Computed values

With HSE06+D3, we obtain for SbAs (antimony arsenide) (P6₃mc) an ion-clamped dielectric constant of 9.31, a lowest zone-centre optical mode frequency of -23 cm-1 and a highest Γ-point phonon frequency including LO–TO splitting of 265 cm-1. Experimentally, SbAs (alloy, R3m) has an electronic permittivity of 41.6 (Drude fit to room-temperature infrared reflectivity). Calculations on Ba₃WO₆ (tribarium tungstate) (Fm3̄m) with r2SCAN meta-GGA yield a conduction-band effective mass of 0.71 m₀. With r2SCAN meta-GGA, we obtain for Li4MgTiAl2 (R-3m) a magnetic moment per atom of 0.00 μ_B/atom. Calculations on GeC₄ (I4₁/a) with r2SCAN meta-GGA yield an ion-clamped dielectric constant of 7.27, a lowest zone-centre optical mode frequency of 287 cm-1, a highest Γ-point phonon frequency including LO–TO splitting of 1103 cm-1 and a dielectric factor 1/ε∞ − 1/ε0 in the Fröhlich coupling of 0.0176. Calculations on Ti₂O₃F (Amm2) with r2SCAN+rVV10 yield an atomic volume of 10.8 A^3/atom. Calculations on CsCl-type CaHg (Pm-3m) with r2SCAN meta-GGA yield a flat-surface solar absorptance of 25 %, a plasmonic figure of merit −ε′/ε″ at 555 nm of 1.49, a power reflection coefficient at 555 nm of 69 %, a visible light transmittance of a film 10 nm thick of 54 %, a reflectance difference between polarizations at 555 nm of 0 points and a ratio of the second-largest to the largest principal plasma energy of 1. Calculations on KPt₃(CN)₇ (C222₁) with HSE06, on the structure from r2SCAN, of the electrons alone, at long wavelengths yield a HSE06-calculated refractive-index anisotropy Δn of 0.216 and a HSE06 refractive index of 1.794. Calculations on Tl2ThSnTe4 (C2/m) with HSE06 hybrid DFT yield a theoretical minimum direct band gap of 1.24 eV. With r2SCAN, from the optical spectrum, we obtain for CaPd₂Al₂ (I4/mmm) a conduction-electron plasma energy of 5.88 eV. Calculations on RbCl₃ (R3̄m) with HSE06, on the structure from r2SCAN+rVV10, of the electrons alone, at long wavelengths yield a HSE06 refractive index of 1.812 and a HSE06-calculated refractive-index anisotropy Δn of 0.709. Calculations on Cu₁₆Si₁₁O₂₄ (P4̄) (wavelength: 633, thickness: 10) with r2SCAN meta-GGA yield a CIELAB b* of 22, a chroma of 22, a flat-surface solar absorptance of 65 %, a visible light transmittance of a film 10 nm thick of 63 %, a width of the energy window where the principal components of Re ε differ in sign of 0.69 eV and a reflectance difference between polarizations at 633 nm of 3 points. Calculations on MgBeAs₄ (F222) with HSE06 hybrid DFT yield a theoretical minimum direct band gap of 1.79 eV, a mass density of 4.48 g/cc and an energy relative to competing phases of 118 meV per atom.